Experiment gives GaP (F-43m) a volume of 20.24 Å³/atom (diffraction). At the DFT-PBEsol level, GaP (gallium phosphide) shows a V/N of 20.1 Å^3/atom.
As measured, unstrained ScAlO3 (Pnma) has a volume of 9.30 Å³/atom (diffraction). At the rev-vdW-DF2 level, ScAlO₃ (scandium aluminate) (R3m, No. 160) (ε_[112̄0] = +1%, uniaxial) shows a V/N of 10.6 Å^3/atom.
According to DFT-PBE, RbAu₃S₂ (C2/m, No. 12) has a V/N of 30.0 Å^3/atom.
In the lab, unstrained CuAsS (Pnma) shows a volume of 19.37 Å³/atom (diffraction). According to DFT-r2SCAN, lautite (CuAsS) (Pnma) (+1% biaxial strain in the (010) plane) has a V/N of 19.5 Å^3/atom.
At the DFT-PBE level, NaLaSbI (P4/mmm, No. 123) shows a V/N of 35.1 Å^3/atom.
At the PBE+U level, Ti3VO6 (Cmmm) shows a V/N of 11.2 Å^3/atom.
At the PET-OMAD-S (machine-learned potential) level, B₇N₆P (I4̄m2, No. 119) (+1.5% (001) biaxial strain) shows a V/N of 6.7 Å^3/atom.
According to DFT-r2SCAN, HfGeSiO6 (P2) has a V/N of 17.9 Å^3/atom.
According to GFN1-xTB (tight binding), W₂SSe₃ (P3m1, No. 156) (+0.75% (0001) biaxial strain) has a V/N of 18.6 Å^3/atom.
At the SevenNet-0 (machine-learned potential) level, shandite-type Rh₃Pb₂Se₂ (at 8 GPa) shows a V/N of 18.9 Å^3/atom.
According to PET-OMat-S+D3(BJ) (machine-learned potential), InSbSe2Te (R3m) has a V/N of 27.2 Å^3/atom.
At the DFT-r2SCAN level, TiVSi₂ (R3̄m, No. 166) shows a V/N of 15.4 Å^3/atom.
At the PET-OMAD-S (machine-learned potential) level, Cd₂SSe (Cm, No. 8) (ordered Cm structure with 50% unlike-atom pairs) shows a V/N of 26.4 Å^3/atom.
At the DFT-PBEsol level, TiGeSi (F222, No. 22) (ε_[100] = -1.5%, uniaxial) shows a V/N of 14.5 Å^3/atom.
According to DFT-PBEsol, Mg₂Zn₃Cd₃O₈ (Pm, No. 6) has a V/N of 13.3 Å^3/atom.
In the lab, AlAs (F-43m) shows a volume of 22.67 Å³/atom (diffraction). At the RPBE level, wurtzite aluminum arsenide shows a V/N of 24.1 Å^3/atom.
At the DFT-PBEsol level, Cu₂Ga₃Al₃ (P4̄m2, No. 115) (at 10 GPa) shows a V/N of 13.8 Å^3/atom.
At the PBE+U level, Li₂Mn₂B₂O₇ (P2₁/m, No. 11) shows a V/N of 10.4 Å^3/atom.
At the PBE+D3(BJ) level, 3R-NbS2 (R3m) shows a V/N of 18.5 Å^3/atom.
In the lab, InN (P63mc) at ambient pressure shows a volume of 15.39 Å³/atom (diffraction). According to GFN1-xTB (tight binding), rock-salt InN (Fm-3m) (at 3 GPa) has a V/N of 14.0 Å^3/atom.
According to PET-OMAD-S (machine-learned potential), MgCd₄Se₅ (I4̄m2, No. 119) has a V/N of 27.7 Å^3/atom.
As measured, PtGe (Pnma) has a volume of 16.14 Å³/atom (diffraction). At the DFT-PBE level, MnP-type platinum monogermanide shows a V/N of 16.9 Å^3/atom.
At the PET-OMat-S (machine-learned potential) level, Zr₂Nb₃C₂N₃ (R3m, No. 160) (+1% (112̄0) biaxial strain) shows a V/N of 11.8 Å^3/atom.
At the DFT-PBEsol level, GeSi₅N₈ (Pm, No. 6) shows a V/N of 10.8 Å^3/atom.